Calculated properties

Crystal & Space group & Case & Method & Remark & Result & observed \\
\hline
MgMnZn$_{6}$ & No. 38 & (010) surface, 12.4 Å thick layer & AM05 & doubtful: it includes the strain energy of another functional's geometry & surface energy σ 1.6 J/m^2 & - \\
AlBN$_{2}$ & No. 160 & (11$\bar{2}$0) surface, 5.7 Å thick layer & SCAN+rVV10 & doubtful: it includes the strain energy of another functional's geometry & surface energy σ 1.1 J/m^2 & - \\
alpha-CuAlBr4 & P-42c & (101) surface, 10.0 Å film & PBEsol+D3(BJ) & doubtful: it includes the strain energy of another functional's geometry & surface energy σ 0.2 J/m^2 & - \\
ZrPdTe$_{4}$ & No. 164 & - & revTPSS & - & density of states within about 0.4 eV of the Fermi energy 0.450 states/eV per atom & - \\
HfZrNb2Sn2 & I4mm & Sb substituting for Sn (next to 4 Hf, 4 Nb and 1 Zr), 1 in 10 & OFR2 & - & density of states within about 0.4 eV of the Fermi energy 0.548 states/eV per atom & - \\
MoAl$_{5}$ & No. 167 & Si-on-Al substitution (next to 9 Al and 3 Mo), 1 of 40 replaced & r²SCAN & - & substitution energy E$_{sub}$ 0.7 eV & - \\
MgSnPb$_{3}$Se$_{5}$ & No. 8 & - & SevenNet-l3i5 (machine-learned potential) & - & transverse sound velocity v$_{t}$ of the polycrystalline aggregate 1.782 km s⁻¹; Debye temperature Θ$_{D}$ from the average sound velocity 195.2 K & - \\
In$_{2}$Te & No. 12 & (110) surface, 8.2 Å thick layer & mBEEF & doubtful: it includes the strain energy of another functional's geometry & surface energy σ 0.1 J/m^2 & - \\
Au5SiSb & P4/mmm & - & HSE06 & doubtful & density of states within about 0.4 eV of the Fermi energy 0.237 states/eV per atom & - \\
SrAgZnSi$_{2}$ & No. 119 & Li-on-Zn substitution, 1 of 5 replaced & HSE06 & - & density of states within about 0.4 eV of the Fermi energy 0.206 states/eV per atom & - \\
Ge$_{2}$Sb$_{3}$O$_{10}$ & No. 12 & - & PBEsol & - & volume per atom 12 Å³ per atom & - \\
TiNi3Zn2 & P4/mmm & (101) surface, 10.5 Å film & PBEsol & - & work function Φ 4.4 eV & - \\
wolframite-type scandium niobate & - & - & vdW-DF-cx & - & calculated max. energy gap near E$_{F}$ 3.499 eV; calculated gap between the highest occupied and lowest unoccupied levels 3.499 eV & band gap 4.8 eV (monoclinic wolframite-type, powder, UV-vis diffuse reflectance) \\
Mn$_{2}$SnF$_{6}$ & No. 162 & (11$\bar{2}$0) surface, 11.1 Å thick layer & PBEsol & - & maximum local spin moment 4.306 μB & - \\
Zr$_{2}$WSi$_{2}$ & No. 127 & - & OFR2 & - & volume per atom 17 Å³ per atom & - \\
MgZnCdS$_{2}$Se & No. 9 & - & PET-MAD-S 1.6 (machine-learned potential) & - & transverse sound velocity v$_{t}$ of the polycrystalline aggregate 2.274 km s⁻¹; Debye temperature Θ$_{D}$ from the average sound velocity 265.8 K & - \\
Nb$_{3}$WSe$_{8}$ & No. 8 & - & OFR2 & - & density of states within about 0.4 eV of the Fermi energy 0.566 states/eV per atom & - \\
TaMnB$_{4}$ & No. 191 & Cr-on-Mn substitution, 1 of 8 replaced & PBEsol & - & density of states within about 0.4 eV of the Fermi energy 0.284 states/eV per atom; spin polarisation in the vicinity of the Fermi level 7.78 %; net spin magnetic moment per cell 0.221 μB; maximum local spin moment 2.073 μB & - \\
RbYIn$_{2}$Cl$_{6}$ & No. 146 & neutral In vacancy (site 1 of 2), pure-element reservoirs, 30-atom supercell & MACE-MPA-0 (machine-learned potential) & - & formation enthalpy 0.6 eV & - \\
SrS$_{3}$ (strontium trisulfide) & No. 41 & - & LDA & - & volume per atom 23 Å³ per atom & - \\
MgLaCuGa$_{2}$ & No. 119 & (100) surface, 4.3 Å thick layer & r2SCAN+SOC & - & density of states within about 0.2 eV of the Fermi energy 0.764 states/eV per atom & - \\
Au7Ag5 & C2/m & (010) surface, 13.0 Å film & LDA & - & work function Φ 4.9 eV & - \\
BaIr$_{2}$BAs & No. 107 & (100) surface, 11.9 Å thick layer & HSE06 & - & calculated energy band gap 0.0 eV & - \\
hexagonal C40 titanium disilicide & - & (0001) surface, 6.5 Å thick layer & TM & - & work function Φ 3.8 eV & TiSi2 (Fddd): work function 3.95 eV \\